At the GGA-PBE level, Ag3 Cu3 N2 (P-4m2) (uniaxially strained by +0.75% along [110]) shows a hole conductivity effective mass (directional harmonic mean) of 0.271 m_e, a strain energy of 0.123 meV/atom and a σ_uniaxial (tensile > 0) of 0.341 GPa.
According to PW91, C4 Nb1 Zr3 (R-3m) has a N(E) within ~0.2 eV of E_F of 0.273 states/eV per atom.
According to GGA-PBE, C6 Hf2 Ta3 W1 (Cm) (biaxial ε_∥ = +1%, (001) plane) has a N(E) within ~0.4 eV of E_F of 0.317 states/eV per atom, a strain energy of 4.121 meV/atom and a mean in-plane stress (negative in compression) of 5.845 GPa.
At the CHGNet 0.3.0 (machine-learned potential) level, ZrTi2O6 (C2) (-0.75% biaxial strain in the (100) plane) shows an average volume per atom of 22 Å3/atom.
According to CHGNet 0.3.0 (machine-learned potential), monoclinic WO3 (P21/c) (+2% biaxial strain in the (001) plane) (remark: doubtful) has a strain energy of 9.140 meV/atom and a mean in-plane stress (negative in compression) of 4.768 GPa.
At the HSE06@PBE level, Li4CaB2O6 (Pnnm) (-1.5% biaxial strain in the (100) plane) shows a calculated min. direct gap of 6.577 eV.
According to rigid-ion Morse (force field), SrCaTi2O6 (I-42m) (+1.5% shear strain between [100] and [001]) (remark: without LO-TO splitting) has a highest-frequency Γ mode without LO–TO splitting of 880 cm⁻¹.
According to SevenNet-l3i5 (machine-learned potential), Ba1 Nb1 O6 Sn1 Zr1 (F-43m) (remark: without LO-TO splitting) has a highest-frequency Γ mode without LO–TO splitting of 745 cm⁻¹.
According to GGA-PBEsol, Nb1 O4 V1 (Cmmm) has a D_calc of 5.341 g cm⁻³, a mean distance to the closest neighbouring atom of 1.972 angstrom, a unit-cell edge length a of 6.567 angstrom, a unit-cell parameter b of 6.658 angstrom, a lattice parameter c of 2.956 angstrom and a shortest distance between vanadium and a neighbouring atom of 1.963 angstrom.
At the MACE-MPA-0 (machine-learned potential) level, zinc-blende boron monophosphide (F-43m) shows an incompressibility of 149 GPa. As measured, it has a bulk modulus of 173 GPa (zinc blende, elastic measurements).
According to rSCAN, Al1 In1 N4 Sc1 Y1 (Cm) (uniaxially strained by +2.4% along [001]) has a calculated min. direct gap of 2.097 eV.
According to PET-OMat-S (machine-learned potential), Ag1 N1 Na2 (P4/mmm) has a lowest zone-center optical phonon frequency (negative if imaginary) of 55.84 cm⁻¹.
According to GGA-PBE, N3 Nb2 Ta1 (Immm) has a calculated bandgap energy of 0.0 eV.
At the PET-OMAD-S (machine-learned potential) level, C1 N2 Nb1 W2 (P-6m2) shows a lowest zone-center optical phonon frequency (negative if imaginary) of 137.9 cm⁻¹.
According to GGA-PBEsol, Mn1 S2 Zn1 (P3m1) has a largest local magnetic moment (spin contribution) of 4.309 μ_B.
According to GGA-PBE, CuZn3O4 (C2/m) has a N(E) within ~0.2 eV of E_F of 0.072 states/eV per atom, an electron spin polarization in an energy window around E_F of -2.07 % and a largest local magnetic moment (spin contribution) of 0.557 μ_B.
According to r2SCAN meta-GGA, Pb1 Se1 Sn1 Te1 (P4/mmm) (uniaxially strained by +3% along [100]) has an average volume per atom of 31 Å3/atom.
At the PET-OMat-S (machine-learned potential) level, Cd2 Mg1 Te4 Zn1 (Cm) shows a G_VRH of 14.21 GPa, a Young's modulus E in the Hill approximation of 37.68 GPa, a ν_VRH of 0.326, a polycrystalline longitudinal sound velocity of 3.309 km s⁻¹, an isotropic aggregate V_S of 1.683 km s⁻¹ and a Debye temperature from elastic constants of 173.1 K.
According to GGA-PBE, Cr2CO (R-3m) (remark: not the ground state) has a net magnetization of 0.7 μB/atom.
According to HSE06 hybrid DFT, a sheet of AsNbS4 (remark: doubtful: this k-mesh is coarse for a metal) has a work function Φ of 5.9 eV.
According to GGA-PBEsol, Co9 Ta2 Ti1 (P4/mmm) has a N(E) within ~0.4 eV of E_F of 1.148 states/eV per atom.
According to GGA-PBEsol, MgCdHg3S5 (Imm2) has an average volume per atom of 25 Å3/atom.
At the GGA-PBE level, Hf3 N8 Sn3 (P-6) (using the Ge3Sn3N8 cell parameters) (remark: without LO-TO splitting) shows a highest-frequency Γ mode without LO–TO splitting of 889 cm⁻¹.
At the optB88-vdW level, Br1 Ca2 Cl1 H2 (P4mm) (biaxial ε_∥ = -1%, (001) plane) shows an average volume per atom of 18 Å3/atom.
At the GGA-PBE level, GeZn2O3 (P3m1) shows a hole conductivity effective mass (directional harmonic mean) of 2.307 m_e.
At the GGA-PBE level, Cr1 Mn2 Se3 (C2/m) shows a net magnetization of 0.2 μB/atom.
At the rSCAN level, PbY2ZrO6 (R32) (on the lattice of PbSc2ZrO6) shows a calculated min. direct gap of 2.228 eV.
According to EAM (force field), Cu3 Pt2 (I4/mmm) has an elastic stiffness c44 of 82.76 GPa.
According to DFT-LDA, Cd1 Mg1 Te2 (R3m) has an average volume per atom of 32 Å3/atom.
According to GGA-PBEsol, Hf1 O4 Sn1 (P2/c) has an average volume per atom of 12 Å3/atom.
According to GGA-PBE, orthorhombic ZnSiN2 (Pna21) (+3% uniaxial strain along [010], other dimensions held) has a calculated bandgap energy of 2.9 eV.
According to r2SCAN+D3(BJ), Cu1 Ga1 O8 W2 (P2) (uniaxially strained by -1.2% along [001]) has a calculated bandgap energy of 0.7 eV.